Simulation summary

Hf<sub>2</sub>PbBaO<sub>6</sub> [P4/mmm, tetragonal], at 7.5 GPa by PBEsol (remark: doubtful) => hole effective mass m<sub>h</sub>* harmonically averaged over directions 1.567 m_0
NbTaSe<sub>5</sub> [I4mm, tetragonal] by r²SCAN => electronic DOS in a window of about ±0.2 eV centered on the Fermi energy 0.480 states/eV per atom
Al<sub>2</sub>GaInO<sub>6</sub> [R3, rhombohedral] by PBE => mean atomic volume 10.1 Å³/atom
GaSb3Se3Te3 [Cm] by PET-MAD-S 1.6 (machine-learned potential) (remark: doubtful: it includes the strain energy of another functional's geometry) => formation enthalpy -0.18 eV atom⁻¹
MoVS3Se [P3m1], +0.75% uniaxial strain along [1-100] by vdW-DF2 => electronic DOS in a window of about ±0.2 eV centered on the Fermi energy 0.180 states/eV per atom, electron spin polarization in an energy window around E<sub>F</sub> -50.60 %, largest local magnetic moment (spin contribution) 0.932 Bohr magnetons
YCs<sub>3</sub>Br<sub>6</sub> [Fm-3m, cubic] by r²SCAN => mean atomic volume 46.7 Å³/atom
ordered Zr<sub>0.5</sub>Ti<sub>0.5</sub>O<sub>2</sub> [Cmmm, orthorhombic], -0.8% biaxial strain in the (100) plane by PBEsol (remark: without LO-TO splitting) => highest Γ-point phonon frequency 798 cm^-1 [experimental value: unstrained Zr0.5Ti0.5O2 (alloy, Pbcn): highest zone-centre phonon = 799 cm⁻¹ (Raman spectroscopy)]
ordered CdS<sub>0.375</sub>Se<sub>0.625</sub> [C2/m, monoclinic] by PBE => mean atomic volume 22.4 Å³/atom
inverse spinel Ga<sub>2</sub>MgO<sub>4</sub> [Imma, orthorhombic] by r²SCAN => mean atomic volume 10.1 Å³/atom
GaAgO<sub>2</sub> [P4/mmm, tetragonal] by PBE+D3(BJ) => formation enthalpy -0.69 eV atom⁻¹
NiRuGeSi [Pm, monoclinic], -1% biaxial strain in the (001) plane by PBE => lattice constant a 5.620 Å, unit cell dimension b 3.078 Å, lattice constant c 6.250 Å, crystallographic density D<sub>x</sub> 8.001 g/cc, average nearest-neighbor distance ⟨d<sub>NN</sub>⟩ 2.370 Å, shortest Si nearest-neighbour distance 2.330 Å
ordered WS<sub>1.5</sub>Se<sub>0.5</sub> [P-3m1, trigonal], P-3m1 order with 20% unlike pairs by GFN1-xTB (tight binding) (remark: doubtful: it relaxed to a cell whose proportions differ from the given one's by over 8%) => mean atomic volume 17.4 Å³/atom